Computed values

intermetallic Ti7Mn2 (C2/m, no. 12) by r2SCAN -> volume per atom 15.4 Å³ per atom
calcium hafnium iridium oxide CaHfIrO6 (P-31c, no. 163) by r2SCAN -> volume per atom 13.3 Å³ per atom
manganese molybdate (MnMoO4) (I-4, no. 82) by r2SCAN+U+rVV10 -> volume per atom 27.3 Å³ per atom [observed: MnMoO4 (C2/m): volume 14.23 Å³/atom (diffraction)]
Ni5AlSb (P4/mmm) by r2SCAN -> volume per atom 12.9 Å³ per atom
Ca2Sc4As3O2 (I4/mmm) by r2SCAN -> volume per atom 18.8 Å³ per atom
MgSiF6·6H2O (P21/c, no. 14) by r2SCAN+rVV10 -> volume per atom 9.4 Å³ per atom [observed: volume 10.32 Å³/atom (diffraction)]
bismuth magnesium indium oxide BiMgIn2O6 (R3, no. 146) by r2SCAN -> volume per atom 12.8 Å³ per atom
cesium lanthanum yttrium selenide Cs3La2YSe6 (C2/m, no. 12) by r2SCAN+rVV10 -> volume per atom 34.5 Å³ per atom
sodium yttrium protactinium telluride Na2YPaTe4 (P2/m, no. 10) by r2SCAN+rVV10 -> volume per atom 31.3 Å³ per atom
potassium protactinium selenide K3PaSe4 (Cmmm, no. 65) by r2SCAN+rVV10 -> volume per atom 31.5 Å³ per atom
Cs2UCl4F2 (P-1, no. 2) by r2SCAN+U -> volume per atom 30.4 Å³ per atom
SrIr4Ga2Ge4 (I-42m) by r2SCAN -> volume per atom 18.1 Å³ per atom
RbSnAs (P3m1) by r2SCAN+rVV10 -> volume per atom 33.1 Å³ per atom
intermetallic Mg2AgGa (P4/mmm, no. 123) by r2SCAN -> volume per atom 18.2 Å³ per atom
Fe12P5 (R32) by r2SCAN -> volume per atom 11.2 Å³ per atom
calcium copper zinc germanide Ca2Cu3ZnGe4 (P-4m2, no. 115) by r2SCAN -> volume per atom 17.6 Å³ per atom
calcium manganese fluoride Ca2MnF6 (P42/mnm, no. 136) by r2SCAN+U -> volume per atom 14.9 Å³ per atom
intermetallic Mg2Pd2In3 (C2/m, no. 12) by r2SCAN -> volume per atom 20.3 Å³ per atom
CrP2O6 (C2/c, no. 15) by r2SCAN+U -> volume per atom 12.8 Å³ per atom
sodium silver chloride Na3AgCl6 (P21/c, no. 14) by r2SCAN+rVV10 -> volume per atom 23.3 Å³ per atom
Na2Cd2Se2S (C2/m, no. 12) by r2SCAN+rVV10 -> volume per atom 26.1 Å³ per atom
thallium cerium uranium oxide Tl2CeUO6 (Fm-3m, no. 225) by r2SCAN -> volume per atom 16.5 Å³ per atom
Al2(SO4)(OH)3Cl·6H2O (C2/c) by r2SCAN+rVV10 -> volume per atom 8.8 Å³ per atom
barium strontium lead iodide BaSrPb2I8 (P2/m, no. 10) by r2SCAN+rVV10 -> volume per atom 46.5 Å³ per atom